Simulation summary

## rokühnite (H₄FeO₂Cl₂), neutral V_O, 36-atom cell
DFT (r2SCAN) results
net spin magnetic moment per cell: 16 Bohr magnetons
highest spin moment of any atom: 3.659 Bohr magnetons

## (0001) dhcp Cu surface, 6.2 Å film
MS2 results
remark: doubtful: the k-mesh, or the interpolation on it, may be too coarse
work function φ: 4.9 eV
expt.: Cu (phase not stated): work function = 4.65 eV (polycrystal or average over low-index faces)

## trigonal copper hafnium phosphide (Cu₂HfP₂) in #164, (0001) surface plane, 18.2 Å film
DFT (PBE) results
work function φ: 4.4 eV

## hexagonal Ni₂SbTe₂ in #194
DFT (PBE) results
a-axis lattice constant: 3.938 Å
c-axis lattice parameter: 16.03 Å
density: 7.626 g/cm^3
mean NN distance: 2.589 Å
minimum distance between any two atoms: 2.578 Å
expt.: a = 3.909, c = 15.682 Å (diffraction)

## beta-Y₂Si₂O₇
MACE-MPA-0+D3(BJ) (machine-learned potential) results
atomic volume: 13 A^3/atom
expt.: volume = 12.92 Å³/atom (280 K, diffraction)

## (100) marcasite-type NiAs₂ surface, 11.8 Å film
DFT (LDA) results
remark: doubtful: it includes the strain energy of another functional's geometry
surface energy: 1.6 J/m2

## (110) tetragonal Co-Ni-Al compound CoNiAl₂ surface in #123, 6.0 Å film
MACE-MPA-0 (machine-learned potential) results
surface energy: 1.8 J/m2

## monoclinic indium gallium aluminum nitride (InGaAlN₃) in #4
r2SCAN+D3(BJ) results
remark: doubtful: it includes the strain energy of another functional's geometry
ΔH_f: -0.8 eV per atom

## (001) eta-AuSn₄ surface in #68, 12.9 Å film
DFT (PBE) results
theoretical band gap: 0.0 eV

## hexagonal tantalum tungsten sulfide (TaWS₄) in #187, P_S (next to 3 Ta), under +1% of biaxial strain in the (0001) plane, 25% P
DFT (PBE) results
remark: doubtful: the average over energy may be far from the value at the Fermi level itself, and can even change the other way
electronic DOS in a window of about ±0.4 eV centered on the Fermi energy: 0.409 states/eV per atom

## orthorhombic YRe₂SiC in #63
MACE-MPA-0 (machine-learned potential) results
atomic volume: 16 A^3/atom

## 2H-TaS₂ in #194, isolated sheet, 3 layers
LDA (VWN) results
theoretical band gap: 0.0 eV

## monoclinic HfZr₃Nb₂C₃N₃ in #6
DFT (PBEsol) results
electronic DOS in a window of about ±0.4 eV centered on the Fermi energy: 0.281 states/eV per atom
mixing energy relative to Hf₄Nb₂C₃N₃ and Zr₄Nb₂C₃N₃ in the Pm structure: 0.759 meV atom⁻¹

## SbBr3 in C2/m, sheet, 2 layers
PBE+D3(BJ) results
ionization energy: 6.6 eV

## monoclinic yttrium indium scandium nitride (YInSc₅N₇) in #8
DFT (PBE) results
hole effective mass (harmonic mean over directions): 0.456 m₀

## monoclinic potassium silver gold antimonide (K₄AgAuSb₂) in #12
HSE06@PBE results
theoretical max. energy gap near E_F: 1.546 eV
theoretical gap between the highest occupied and lowest unoccupied levels: 1.546 eV

## trigonal Li-Ag compound LiAg₂ in #164, Ni_Ag, 1 in 18
DFT (PBE) results
a-axis lattice constant: 2.916 Å
c-axis lattice parameter: 6.762 Å
avg. dopant–NN distance (12 neighbors): 2.829 Å
lattice volume change on a per-atom basis: -1.922 %

## (110) tetragonal Mn-Ni-Al compound MnNiAl₂ surface in #123, 7.8 Å film
rev-vdW-DF2 results
work function φ: 4.8 eV

## orthorhombic NiIr₃Ge₂Si₂ in #42
SevenNet-0 (machine-learned potential) results
remark: doubtful: the cell and its end members may not have kept one structure
mixing energy relative to Ni₂GeSi and Ir₂GeSi in the Pmm2 structure: -34.67 meV atom⁻¹

## tetragonal strontium palladium germanide (SrPd₂Ge₂) in #139, Y_Sr, 1 in 5
DFT (PBEsol) results
electronic DOS in a window of about ±0.4 eV centered on the Fermi energy: 0.543 states/eV per atom

## Al2PSb in P3m1, (11-20) surface, 10.2 Å film
HSE06@PBE results
theoretical E_g^dir: 1.708 eV

## tetragonal ordered Sn₀.₂₅Ge₀.₁₂₅Si₀.₆₂₅ in #111
DFT (r2SCAN) results
theoretical max. energy gap near E_F: 0.425 eV
theoretical gap between the highest occupied and lowest unoccupied levels: 0.425 eV

## HfMoCN in P3m1
MACE-MPA-0 (machine-learned potential) results
Voigt–Reuss–Hill shear modulus: 94.60 GPa
E_VRH: 253.0 GPa
C11: 432.0 GPa
C12: 162.8 GPa
C13: 142.2 GPa
C33: 585.9 GPa

## orthorhombic ordered Hf₀.₂₅Zr₀.₇₅N in #65
WC results
electronic DOS in a window of about ±0.4 eV centered on the Fermi energy: 0.329 states/eV per atom